Calculated properties

Experiment gives HfSnS3 (Pnma) a volume of 23.42 Å³/atom (diffraction). We ran r2SCAN+rVV10 on HfSnS3 [Pnma] and found that its V/N is 23.7 Å³ per atom.

We ran r2SCAN on Cu2 Se3 Si1 [P-1, no. 2] and found that its V/N is 22.4 Å³ per atom.

When As1 Cs1 Ru1 [P4/nmm, no. 129] is calculated with PBE, the V/N is 36.2 Å³ per atom.

When Be4 Zr3 [Immm, no. 71] is calculated with r2SCAN, the V/N is 15.1 Å³ per atom.